Simulation summary

At the OFR2 level, delafossite PdCoO₂ shows an electronic density of states near the Fermi level (within about 0.2 eV) of 0.163 states/eV per atom and a Fermi velocity averaged over the Fermi surface of 5.202 10⁵ m/s. According to MACE-MPA-0+D3(BJ) (machine-learned potential), the potassium sodium tantalum oxide K₂NaTaO₈ [I4̄2m] (remark: doubtful: it relaxed to a cell whose proportions differ from the given one's by over 8%; without LO-TO splitting) has a top zone-centre optical mode of 863 1/cm. According to EAM (force field), intermetallic Ta₁₀NiPt [C2/m] has a bulk modulus B of 174 GPa. At the PET-MAD-S 1.6 (machine-learned potential) level, ZnCd₄S₂Se₃ [R3m] shows a ΔEf of -0.78 eV/atom. According to HISS, intermetallic VCo₃Al₂ [P4/mmm] (under uniaxial strain of +2.4% in the [001] direction, other dimensions fixed) has an electronic density of states near the Fermi level (within about 0.2 eV) of 0.354 states/eV per atom, an electron spin polarization in an energy window around EF of -13.80 % and a highest spin moment of any atom of 1.705 μB. According to PET-MAD-S 1.6+D3(BJ) (machine-learned potential), the indium gallium telluride InGaTe₃ [Cmc2₁] has a volume of 31.8 Å3/atom. At the r2SCAN level, Lu₂OSeF₂ [R3̄m] shows a directionally averaged hole effective mass (harmonic mean) of 0.639 m_0. According to PBEsol, MgCdZn4S6 [P3m1] has a directionally averaged hole effective mass (harmonic mean) of 0.568 m_0, a modulus of rigidity (Hill average) of 26.25 GPa, a Hill-averaged Young's modulus of 70.01 GPa, a C11 of 105.8 GPa and a C12 of 53.58 GPa. At the G0W0+BSE level, the strontium bismuth oxide SrBi₂O₄ [R3̄m] (uniaxially strained by +4.5% along [112̄0]) shows a binding energy Eb of the lowest-energy direct exciton of 0.541 eV, an E_opt (first bright exciton) of 3.124 eV and a n at 589 nm including e–h interaction of 2.403. At the PBEsol level, TiAuIn2 [P4/mmm] (-3.6% uniaxial strain along [001], other dimensions held) shows a minimum optical phonon frequency ω_min at the Γ point (imaginary modes negative) of 66.78 1/cm. At the r2SCAN+rVV10 level, the hafnium zirconium tin selenide HfZrSnSe₆ [R3] (remark: without LO-TO splitting) shows a top zone-centre optical mode of 240 1/cm. According to PBEsol, the lanthanum indium silicide La₂InSi₂ [Immm] has a minimum optical phonon frequency ω_min at the Γ point (imaginary modes negative) of 93.41 1/cm, a dimensionless electron–phonon coupling λel-ph of 0.414 and an average distance an electron travels between collisions at 300 K of 5.331 nm. According to PET-OMat-S (machine-learned potential), the hafnium sulfide Hf₃S [R3̄c] has a ΔEf of -0.63 eV/atom. According to PBEsol, intermetallic ScCu₄Ga [F4̄3m] has a longitudinal sound speed in the polycrystalline material of 5.361 km/s, a polycrystalline shear wave velocity of 2.876 km/s and a Debye temperature from elastic constants of 402.7 K. According to r2SCAN, intermetallic Sc₃AuIn₂ [P4/mmm] (remark: doubtful: two programs disagree under PBEsol) has a lattice parameter c of 11.62 Å. According to r2SCAN, the titanium tantalum gold carbide TiTaAuC [R3m] has a calculated band gap of 0.00 eV. According to r2SCAN, rock salt ScS has a calculated band gap of 0.00 eV. Experiment gives it a band gap of 0 eV (metallic, no gap). According to PBEsol, the cadmium sulfide CdS [R3m] has a minimum optical phonon frequency ω_min at the Γ point (imaginary modes negative) of 25.78 1/cm. At the r2SCAN level, CsMgAuS2 [Cmme] shows a volume of 27.4 Å3/atom. At the MACE-MPA-0 (machine-learned potential) level, the indium copper bismuth antimonide In₄Cu₄BiSb₃ [P4̄3m] shows a volume of 23.7 Å3/atom. According to r2SCAN+rVV10, RaSrSTe [R3m] (+3% uniaxial strain along [0001], other dimensions held) has an energy difference ΔE with respect to the unstrained lattice of 6.315 meV/atom and a longitudinal stress in uniaxial tension (+) or compression (−) of 1.849 GPa. According to vdW-DF-cx, the lithium tantalum nitride LiTaN₂ [I4̄2d] (remark: without LO-TO splitting) has a top zone-centre optical mode of 917 1/cm. At the PET-OMAD-S (machine-learned potential) level, intermetallic TaNb₂W₂Ti [Cmmm] (remark: without LO-TO splitting) shows a top zone-centre optical mode of 193 1/cm. At the PET-OMat-S+D3(BJ) (machine-learned potential) level, B2BrI5 [Pm] (at 8 GPa) shows a volume of 25.7 Å3/atom. At the PET-OMAD-S (machine-learned potential) level, the barium silver phosphide BaAg₂P₂ [I4/mmm] shows a C44 of 42.27 GPa, a Poisson's ratio from the Hill-averaged bulk and shear moduli of 0.283, a longitudinal sound speed in the polycrystalline material of 4.196 km/s, a polycrystalline shear wave velocity of 2.308 km/s and a Debye temperature from elastic constants of 280.1 K. According to r2SCAN, Ag3Au5 [Amm2] has a minimum optical phonon frequency ω_min at the Γ point (imaginary modes negative) of 47.40 1/cm. According to r2SCAN+SOC, NaGaIn2I6 [R-3] has a directionally averaged hole effective mass (harmonic mean) of 2.615 m_0. According to PBEsol, intermetallic Ta₂CuAl [I4/mmm] has a volume of 15.4 Å3/atom. At the r2SCAN+D3(BJ) level, CdI2-type VI₂ [P3̄m1] (uniaxially strained by +1.5% along [11̄00]) shows a minimum optical phonon frequency ω_min at the Γ point (imaginary modes negative) of 89.45 1/cm. According to HSE06+BSE, ZnTiO3 [Cmc21] has a binding energy Eb of the lowest-energy direct exciton of 0.639 eV, an E_opt (first bright exciton) of 3.784 eV and a n at 589 nm including e–h interaction of 2.361. According to MACE-MPA-0 (machine-learned potential), Cd₅Mg₃Se₄Te₄ [R3m] (remark: without LO-TO splitting) has a top zone-centre optical mode of 274 1/cm. At the PBEsol level, intermetallic NiCu₂Al [P4/mmm] shows an electronic density of states near the Fermi level (within about 0.2 eV) of 0.466 states/eV per atom, a Fermi velocity averaged over the Fermi surface of 5.541 10⁵ m/s, a modulus of rigidity (Hill average) of 66.35 GPa, a Hill-averaged Young's modulus of 176.2 GPa, a C11 of 212.8 GPa and a C12 of 162.3 GPa.